Computed values

With PBE, we obtain for chalcopyrite magnesium silicon nitride (P = 5 GPa) a volume of 10 Å³/atom. With SevenNet-0 (machine-learned potential), we obtain for SrHfZn2 (P4/mmm) a volume of 23 Å³/atom. Calculations on magnesium sulfate (Cmcm) (-0.75% axial strain in the [010] direction) with PBEsol yield a volume of 11 Å³/atom. Experimentally, unstrained MgSO4 (Cmcm) has a volume of 11.03 Å³/atom (300 K, diffraction). With r²SCAN, we obtain for Hf2ZrSiO8 (I-4m2) (+0.75% biaxial strain in the (001) plane) a volume of 12 Å³/atom.